DFT results

Crystal; Symmetry; System; Theory; Remark; Result; measured
NaLaTe2; R-3m; -; r²SCAN; -; maximum zone-centre vibrational frequency of the computational cell 155.8 1/cm; -
rutile GeO2; P42/mnm; +2.4% uniaxial strain along [110]; revM11; -; computed band gap 9.5 eV; unstrained GeO2 (rutile, P42/mnm): band gap 4.68 eV
MgVO3; Cmcm; -; LDA; doubtful: it includes the strain energy of another functional's geometry; E_form -2.8 eV/atom; -
MnPd7; Fm-3m; -; MACE-MPA-0 (machine-learned potential); not the ground state; "G_VRH 52.41 GPa; Hill Young's modulus E_H 140.1 GPa; second-order elastic constant C11 180.7 GPa; second-order elastic constant C12 124.5 GPa; second-order elastic constant C44 79.48 GPa; Voigt-Reuss-Hill Poisson ratio ν_VRH 0.337"; -
BaHfN2; P4/nmm; -; PBEsol; -; E_form -1.4 eV/atom; -
Ag3Cd2BiO6; C2/m; (010)-plane biaxial strain: -1%; r²SCAN; without LO-TO splitting; highest Γ-point phonon frequency 594 1/cm; -
Bi12SnO20; I23; uniaxially strained by -1.2% along [111]; MACE-MPA-0 (machine-learned potential); -; volume 17 Å3/atom; -
niobium monocarbide; P-6m2; -; HSE06; -; volume 11 Å3/atom; NbC (Fm-3m): volume 11.16 Å³/atom (diffraction)